Simulation summary

delafossite AgInO$_{2}$ [#166] was studied in HSE06 hybrid DFT, where its calculated E$_{g}$^dir equals 2.56 eV and its calculated fundamental gap including spin–orbit effects equals 1.63 eV. Experimentally, it has a smallest direct gap of 3.0 eV (3-layer polytype, powder, diffuse reflectance) and a band gap of 2.05 eV (3-layer polytype, powder, diffuse reflectance).
Within HSE06 hybrid DFT, YBi2O4Br [P4/mmm] is found to have a calculated E$_{g}$^dir of 2.82 eV.
Within HSE06 hybrid DFT, β-NaFeO2-type ZnGeN$_{2}$ is found to have a calculated E$_{g}$^dir of 3.21 eV and a calculated fundamental gap including spin–orbit effects of 3.21 eV. Experiment gives it a band gap of 3.2 eV and a band gap of 3.4 eV (vapor-liquid-solid grown, photoluminescence).
orthorhombic potassium molybdenum fluoride K$_{2}$MoF$_{5}$ [#62] was studied in HSE06 hybrid DFT, where its calculated E$_{g}$^dir equals 4.52 eV and its calculated fundamental gap including spin–orbit effects equals 4.46 eV.
Within HSE06 hybrid DFT, orthorhombic magnesium cadmium selenide Mg$_{2}$Cd$_{3}$Se$_{5}$ [#36] is found to have a calculated E$_{g}$^dir of 2.35 eV, a ρ$_{calc}$ of 4.65 g/cm³ and an energy relative to competing phases of 2 meV atom⁻¹.
Within HSEsol, hexagonal BaCoSiO$_{4}$ [#173] is found to have a calculated E$_{g}$^dir of 4.27 eV, a ρ$_{calc}$ of 4.71 g/cm³ and an energy relative to competing phases of 15 meV atom⁻¹.
monoclinic potassium aluminum titanium oxide KAlTi$_{3}$O$_{8}$ [#8] was studied in HSE06 hybrid DFT, where its calculated E$_{g}$^dir equals 4.27 eV.
Within HSE06 hybrid DFT, orthorhombic CdAlSbS [#24] is found to have a calculated E$_{g}$^dir of 1.62 eV, a calculated fundamental gap including spin–orbit effects of 1.36 eV, a ρ$_{calc}$ of 4.52 g/cm³ and an energy relative to competing phases of 64 meV atom⁻¹.
cubic Ga$_{4}$As$_{3}$P [#215] was studied in HSE06 hybrid DFT, where its calculated E$_{g}$^dir equals 1.76 eV. Experiment gives Ga4As3P (alloy, F-43m) a band gap of 1.72 eV (film, photoluminescence).
rhombohedral RaZn(CO$_{3}$)$_{2}$ [#148] was studied in HSE06 hybrid DFT, where its calculated E$_{g}$^dir equals 5.30 eV and its calculated fundamental gap including spin–orbit effects equals 5.22 eV.
Within HSE06 hybrid DFT, hexagonal InGaO3 [P63/mmc] is found to have a calculated E$_{g}$^dir of 3.58 eV. When InGaO3 (β-Ga2O3 type, C2/m) is measured, the band gap is 3.3 eV (approximate).
rhombohedral CuSbS$_{3}$ [#148] was studied in HSE06+D3, where its calculated E$_{g}$^dir equals 1.10 eV, its calculated fundamental gap including spin–orbit effects equals 1.08 eV, its ρ$_{calc}$ equals 4.79 g/cm³ and its energy relative to competing phases equals 43 meV atom⁻¹.
Within PBE0, Li3AsO4 [Pmn21] is found to have a calculated E$_{g}$^dir of 7.43 eV, a ρ$_{calc}$ of 3.19 g/cm³ and an energy relative to competing phases of -143 meV atom⁻¹. As measured, it has a density of 3.07 g/cm³ (orthorhombic, 288 K).
tetragonal lead sulfide PbS$_{2}$ [#137] was studied in HSE06+D3, where its calculated E$_{g}$^dir equals 0.57 eV, its calculated fundamental gap including spin–orbit effects equals 0.58 eV, its ρ$_{calc}$ equals 5.89 g/cm³ and its energy relative to competing phases equals 425 meV atom⁻¹.
alpha-Al$_{2}$O$_{3}$ was studied in HSE06 hybrid DFT, where its calculated E$_{g}$^dir equals 8.16 eV. As measured, it has a band gap of 9.0 eV (sapphire).
triclinic CuTi$_{8}$O$_{10}$(O$_{2}$)(SO$_{4}$)$_{7}$ [#1] was studied in HSE06 hybrid DFT, where its calculated E$_{g}$^dir equals 1.84 eV.
Within HSE06 hybrid DFT, tetragonal barium chromium oxide BaCrO$_{4}$ [#88] is found to have a calculated E$_{g}$^dir of 4.11 eV. When BaCrO4 (Pnma) is measured, the band gap is 2.63 eV (powder, UV-visible diffuse reflectance).
Within HSE06 hybrid DFT, spinel ZnIn$_{2}$O$_{4}$ is found to have a calculated E$_{g}$^dir of 2.99 eV, a calculated fundamental gap including spin–orbit effects of 2.97 eV, a ρ$_{calc}$ of 6.71 g/cm³ and an energy relative to competing phases of 29 meV atom⁻¹.
chalcopyrite CuGaSe$_{2}$ was studied in HSE06 hybrid DFT, where its calculated E$_{g}$^dir equals 1.35 eV and its calculated fundamental gap including spin–orbit effects equals 1.28 eV. Experiment gives it a band gap of 1.68 eV (chalcopyrite) and a band gap of 1.7 eV (experimental value quoted from Samanta).
GaNb3O9 [Pmc21] was studied in HSE06 hybrid DFT, where its calculated E$_{g}$^dir equals 4.07 eV and its calculated fundamental gap including spin–orbit effects equals 4.05 eV.
triclinic SrGe$_{7}$P$_{10}$ [#1] was studied in r2SCAN meta-GGA, where its calculated E$_{g}$^dir equals 1.16 eV.
triclinic calcium gallium nitride Ca$_{3}$Ga$_{3}$N$_{5}$ [#2] was studied in HSE06 hybrid DFT, where its calculated E$_{g}$^dir equals 2.92 eV and its calculated fundamental gap including spin–orbit effects equals 2.92 eV.
Within HSE06+D3, wurtzite LiBr [P63mc] is found to have a calculated E$_{g}$^dir of 6.35 eV, a calculated fundamental gap including spin–orbit effects of 6.19 eV, a ρ$_{calc}$ of 3.09 g/cm³ and an energy relative to competing phases of 27 meV atom⁻¹. Measurements on LiBr (Fm-3m) find a band gap of 7.9 eV. Measurements on LiBr (phase not stated) find a density of 3.464 g/cm³ (298 K, cubic). Measurements on LiBr (rock salt, Fm-3m) find a band gap of 7.6 eV (mostly low-temperature values).
rhombohedral lithium tin chloride LiSnCl$_{3}$ [#148] was studied in HSE06 hybrid DFT, where its calculated E$_{g}$^dir equals 3.99 eV and its calculated fundamental gap including spin–orbit effects equals 3.94 eV.